Simulation summary

Compound	Space group	System	Functional	Remark	Result	measured
CuZnSn₂Sb₄	I4̄	at 4.5 GPa	PET-OMat-S (machine-learned potential)	-	mean atomic volume 29 A^3/atom	-
YSbO4	P21/c	-	DFT-r2SCAN	-	enthalpy of formation -2.6 eV/atom	-
InGaScP₃	P6₃mc	-	GAM	-	harmonic mean of the directional hole effective masses 0.423 m0	-
CdSe	Fm-3m	at 1 GPa	DFT-HSE06	doubtful	calculated direct band gap 1.898 eV	CdSe (wurtzite, P63mc) at ambient pressure: band gap 1.75 eV (298 K)
RhPt₅	C2/m	-	DFT-PBEsol	-	θ_D from elastic constants 280.7 K	-
SrSnO₃	C2/m	-	DFT-PBEsol	-	mean atomic volume 15 A^3/atom	SrSnO3 (Pnma): volume 13.07 Å³/atom (diffraction)
Mo₄N₃	I4/mmm	on the lattice of Nb4N3	DFT-r2SCAN	without LO-TO splitting	highest Γ-point phonon frequency 518 1/cm	-
MgMo₂O₄	Fd3̄m	-	DFT (LDA)	-	near-Fermi-level density of states (DOS, window half-width ≈ 0.4 eV) 0.484 states/eV per atom	-
LiFeF₄	Cmmm	-	MACE-MPA-0 (machine-learned potential)	-	arithmetic mean of the Voigt and Reuss shear moduli 26.04 GPa; Young's modulus (Voigt–Reuss–Hill average) 62.85 GPa; polycrystalline Poisson's ratio ν (Hill average) 0.207; aggregate compressional wave velocity V_P 4.711 km s⁻¹; transverse sound velocity v_t of the polycrystalline aggregate 2.864 km s⁻¹; θ_D from elastic constants 410.3 K	-
InGa₄N₅	Imm2	-	DFT-HSE06	-	calculated E_g 2.2 eV	In0.20Ga0.80N (alloy, P63mc): band gap 2.4 eV (film, 298 K, n-type, corrected for Fermi energy using interpolated electron mass, resonant Raman scattering)
In₃N₂P	P3m1	-	DFT-HSE06	-	near-Fermi-level density of states (DOS, window half-width ≈ 0.4 eV) 0.049 states/eV per atom	-
SrCaB4C4	I422	-	WC	doubtful: it includes the strain energy of another functional's geometry	E_mix (ref. CaB₂C₂ and SrB₂C₂, both I4/mcm) 11.19 meV per atom	-